Formula; Symmetry; System; Method; Volume [Å³/atom]; measured
C10H8Cl2F2N2Pt; P-1; at 1.5 GPa; r2SCAN+D3(BJ); 10.6; C10H8Cl2F2N2Pt (P-1) at ambient pressure: volume 11.95 Å³/atom (150 K, diffraction)
CdGe₅Se₄Te₂; #25; -; LDA; 23.2; -
AuO₆ScSr₂; #225; -; r²SCAN; 13.0; -
tetragonal calcium titanium oxide; -; under biaxial strain of -4.5% in the (001) plane; rigid-ion Morse (force field); 10.7; unstrained CaTiO3 (I4/mcm): volume 11.76 Å³/atom (298 K, diffraction)